{"compound": "TbPt2B", "space_group": "P6222", "method": "DFT (PBE)", "remark": "4f moments left out", "net magnetic moment μ [Bohr magnetons per atom]": 0.0}
{"compound": "ClF3 (chlorine trifluoride)", "space_group": "C2/m", "method": "r2SCAN+rVV10", "net magnetic moment μ [Bohr magnetons per atom]": 0.0}
{"compound": "OsBe3", "space_group": "I4/mmm", "method": "hybrid DFT (HSE06)", "theoretical direct band gap [eV]": 1.83}
{"compound": "HgSO4 (mercuric sulfate)", "space_group": "I-4", "experiment": "HgSO4 (Pmn21): density 6.47 g/cm³", "method": "r2SCANh", "theoretical direct band gap [eV]": 4.50, "density ρ [g/cm³]": 5.63}
{"compound": "HgC2H6", "space_group": "Pnnm", "method": "r2SCAN+D4", "ΔH_f [eV atom⁻¹]": 0.0}
{"compound": "KCoF3", "space_group": "I4/mcm", "method": "DFT (r2SCAN)", "largest altermagnetic splitting between spin-up and spin-down bands [eV]": 0.05, "mean altermagnetic band splitting [eV]": 0.007, "energy of the lowest non-altermagnetic order relative to the lowest altermagnetic order [meV per magnetic atom]": 24.0}
{"compound": "Zr2O", "space_group": "P312", "method": "DFT (r2SCAN)", "net magnetic moment μ [Bohr magnetons per atom]": 0.0}
{"compound": "FeBr2F", "space_group": "C2/c", "method": "r2SCAN+U+rVV10", "density ρ [g/cm³]": 4.29, "decomposition energy ΔE_d (compound minus competing phases) [meV per atom]": 104}
{"compound": "BaPdC2", "space_group": "P4/nmm", "method": "DFT (r2SCAN)", "ΔH_f [eV atom⁻¹]": -0.2}
{"compound": "ErPt2", "space_group": "Fd-3m", "experiment": "volume 18.11 Å³/atom (diffraction)", "method": "DFT (PBE)", "V/N [Å³ per atom]": 19}
{"compound": "LuTiSi", "space_group": "P4/nmm", "method": "DFT (r2SCAN)", "highest magnetic moment on any atom [μ_B]": 0.65, "magnetisation μ_0M [T]": 0.10, "magnitude of the spin polarization at the Fermi level [%]": 33, "energy of the lowest non-ferromagnetic order relative to the ferromagnetic state [meV per magnetic atom]": 4}
{"compound": "Li3AlGeO5", "space_group": "Pna21", "method": "r2SCANh", "ΔH_f [eV atom⁻¹]": -2.5}
{"compound": "FeNiAl2Si", "space_group": "P3m1", "method": "DFT (r2SCAN)", "V/N [Å³ per atom]": 13}
{"compound": "Sc2Pt3In", "space_group": "P-3m1", "method": "DFT (r2SCAN)", "density ρ [g/cm³]": 12.38, "decomposition energy ΔE_d (compound minus competing phases) [meV per atom]": -6, "E_coh [eV atom⁻¹]": 5.71, "total DOS at the Fermi energy [per eV per atom]": 0.47}
{"compound": "Sm2NiIrO6", "space_group": "P21/c", "method": "hybrid DFT (HSE06)", "density ρ [g/cm³]": 9.13, "decomposition energy ΔE_d (compound minus competing phases) [meV per atom]": -1}
{"compound": "RbKVO3", "space_group": "Cmcm", "method": "DFT (r2SCAN)", "ΔH_f [eV atom⁻¹]": -2.3}
{"compound": "Ba3NiFe2O9", "space_group": "P63/mmc", "method": "DFT (r2SCAN)", "ΔH_f [eV atom⁻¹]": -2.1}
{"compound": "Pa2O4S", "space_group": "R-3m", "method": "r2SCAN+rVV10", "V/N [Å³ per atom]": 16}
{"compound": "YNi3CuAl", "space_group": "P2/m", "method": "DFT (r2SCAN)", "magnitude of the volume change per added H atom [Å^3]": 2.9}
{"compound": "U2Ru3Pt3", "space_group": "R-3m", "method": "DFT (r2SCAN)", "ΔH_f [eV atom⁻¹]": -0.6}
{"compound": "LiBO2", "space_group": "I-42d", "experiment": "LiBO2 (P21/c): formation enthalpy -243.4 kcal/mol (298 K, solution calorimetry)", "method": "the RPA on formation and cohesion (on r2SCAN's orbitals)", "RPA energy of formation ΔE_f [eV atom⁻¹]": -2.61, "cohesive energy E_coh from ACFDT-RPA [eV atom⁻¹]": 5.59}
{"compound": "MnO", "space_group": "P63/mmc", "experiment": "MnO (cubic, Fm-3m): formation enthalpy -385.1 kJ/mol (298 K)", "method": "r2SCAN+U", "ΔH_f [eV atom⁻¹]": -1.9}
{"compound": "Rb2CdF4", "space_group": "I4/mmm", "method": "DFT (r2SCAN)", "net magnetic moment μ [Bohr magnetons per atom]": 0.0}
{"compound": "FeHfF6", "space_group": "P-1", "method": "DFT (r2SCAN)", "V/N [Å³ per atom]": 15}